DFT results

Nb (niobium) by DFT-LDA -> density of states within about 0.2 eV of the Fermi energy 1.483 states/eV per atom, average band velocity magnitude at E$_{F}$ 5.729 10⁵ m/s
AsP, 2D sheet by HSE06 hybrid DFT -> electron affinity 3.67 eV
Ti$_{2}$PbBaO$_{6}$ (I4mm, No. 107) by r2SCAN meta-GGA -> volume per atom 13.0 Å^3/atom
SnHfGe$_{2}$Si$_{4}$O$_{16}$ (C2, No. 5) by DFT (PBEsol) -> CBM effective mass 0.75 m₀
Hf$_{3}$CN$_{2}$ (P2/m, No. 10), oxygen replacing nitrogen (O$_{N}$) (site 2 of 3), 1-in-8 replacement by DFT-LDA -> density of states within about 0.4 eV of the Fermi energy 0.267 states/eV per atom
C54 titanium disilicide, (0 1 0) surface plane, slab thickness = 8.2 Å by DFT-LDA (remark: doubtful: it includes the strain energy of another functional's geometry) -> E$_{surf}$ 2.34 J/m2
Nb$_{2}$HfSrO$_{8}$ (Cm, No. 8) by DFT (PBEsol) -> E$_{f}$ -3.03 eV atom⁻¹
PTeAsSe$_{2}$ (Cm, No. 8) by PET-OMat-S+D3(BJ) (machine-learned potential) -> softest optical mode frequency at q = 0 (negative if unstable) 43.66 cm⁻¹
Co$_{4}$Fe$_{4}$VMn$_{3}$Si$_{4}$ (P-43m, No. 215) by PET-OMat-S (machine-learned potential) -> Voigt–Reuss–Hill shear modulus 100.8 GPa, Hill Young's modulus E$_{H}$ 260.4 GPa, highest Γ-point phonon frequency of the simulation cell 377.6 cm⁻¹, energy of mixing ΔE$_{mix}$ (reference states: VFeCoSi and MnFeCoSi, both in space group F-43m) -6.412 meV/atom, Poisson's ratio ν$_{H}$ in the Hill approximation 0.292, v$_{L}$ (polycrystal) 6.821 km/s
InP (indium phosphide), (1 1 0) surface plane, slab thickness = 18.7 Å by DFT (PBEsol) -> ionization potential 5.17 eV [experimental value: ionisation energy 5.69 eV ((110) face, photoelectric threshold)]
ScNaCs$_{2}$I$_{6}$ (Fm-3m, No. 225), (1 1 0) surface plane, slab thickness = 8.4 Å by DFT (PBEsol) -> E$_{surf}$ 0.12 J/m2
HfTaAlC (P-3m1), neutral C vacancy (next to 6 Hf), 32-atom cell by DFT (PBE) -> mean radial displacement of the defect's first coordination shell (positive outward) 0.057 Å, greatest distance moved by any host atom 0.057 Å